Computed values

PbSiGe2 in P3m1 by RPBE (remark: doubtful: the k-mesh, or the interpolation on it, may be too coarse) => average DOS within approximately ±0.2 eV of the Fermi level 0.128 states/eV per atom
Cr2SbTe in P-6m2, +2.4% biaxial strain in the (0001) plane by AM05 => average DOS within approximately ±0.2 eV of the Fermi level 0.599 states/eV per atom, mean Fermi speed 4.134 10⁵ m/s, spin polarisation in the vicinity of the Fermi level 31.07 %, highest spin magnetic moment among all atomic sites 2.911 Bohr magnetons, strain energy Es 10.81 meV atom⁻¹, average in-plane normal stress (+ tensile, − compressive) 3.517 GPa
Ni3PtSi4 in R3, -1.5% biaxial strain parallel to (0001) by PBE => average DOS within approximately ±0.2 eV of the Fermi level 0.391 states/eV per atom, strain energy Es 3.367 meV atom⁻¹, average in-plane normal stress (+ tensile, − compressive) -2.924 GPa
GaBi in Fm-3m by vdW-DF-C09 => average DOS within approximately ±0.2 eV of the Fermi level 0.582 states/eV per atom, mean Fermi speed 12.62 10⁵ m/s
GaAuH4 in Cmmm by rev-vdW-DF2 => average DOS within approximately ±0.2 eV of the Fermi level 0.014 states/eV per atom
NiRuSi4 in R-3m by PBEsol => average DOS within approximately ±0.2 eV of the Fermi level 0.345 states/eV per atom
AgInSTe in R3m by LDA => average DOS within approximately ±0.2 eV of the Fermi level 0.403 states/eV per atom, mean Fermi speed 5.287 10⁵ m/s
Al2CuMg in Cmcm by PBE => average DOS within approximately ±0.2 eV of the Fermi level 0.275 states/eV per atom
VSiC2 in P3m1 by r2SCAN (remark: doubtful) => average DOS within approximately ±0.2 eV of the Fermi level 0.207 states/eV per atom
WTiN in P4/nmm by r2SCAN => average DOS within approximately ±0.2 eV of the Fermi level 0.859 states/eV per atom
Pb2SnGe in P-4m2, -3% uniaxial strain along [110], other dimensions held by LAK => average DOS within approximately ±0.2 eV of the Fermi level 0.188 states/eV per atom, mean Fermi speed 6.404 10⁵ m/s, strain energy Es 4.713 meV atom⁻¹, σ (uniaxial, tension positive) -1.372 GPa
hcp Ni in P63/mmc, -2.4% biaxial strain in the (11-20) plane, other dimensions held by PBEsol => average DOS within approximately ±0.2 eV of the Fermi level 1.907 states/eV per atom, mean Fermi speed 2.191 10⁵ m/s, spin polarisation in the vicinity of the Fermi level -82.43 %, highest spin magnetic moment among all atomic sites 0.608 Bohr magnetons, strain energy Es 21.14 meV atom⁻¹, average in-plane normal stress (+ tensile, − compressive) -14.09 GPa [experiment: unstrained Ni (Fm-3m): ordered moment = 0.6 μB (for Ni, reduced to saturation at 0 K)]
PdPt5Ge2Si in Amm2, at 6 gigapascals by r2SCAN => average DOS within approximately ±0.2 eV of the Fermi level 0.204 states/eV per atom
CuCdCeO4 in I4mm, uniaxial [110] strain of +1.5%, laterally clamped by PBEsol => average DOS within approximately ±0.2 eV of the Fermi level 0.166 states/eV per atom, strain energy Es 2.430 meV atom⁻¹, σ (uniaxial, tension positive) 4.634 GPa
hcp cobalt, -4.5% (0001) biaxial strain, out-of-plane dimension fixed by r2SCAN => average DOS within approximately ±0.2 eV of the Fermi level 0.744 states/eV per atom, mean Fermi speed 3.926 10⁵ m/s, spin polarisation in the vicinity of the Fermi level -69.91 %, highest spin magnetic moment among all atomic sites 1.891 Bohr magnetons [experiment: unstrained Co (P63/mmc): ordered moment = 1.71 μB (powder, for Co)]
TaMo2N3 in P-3m1, at 1.5 gigapascals by WC => average DOS within approximately ±0.2 eV of the Fermi level 0.516 states/eV per atom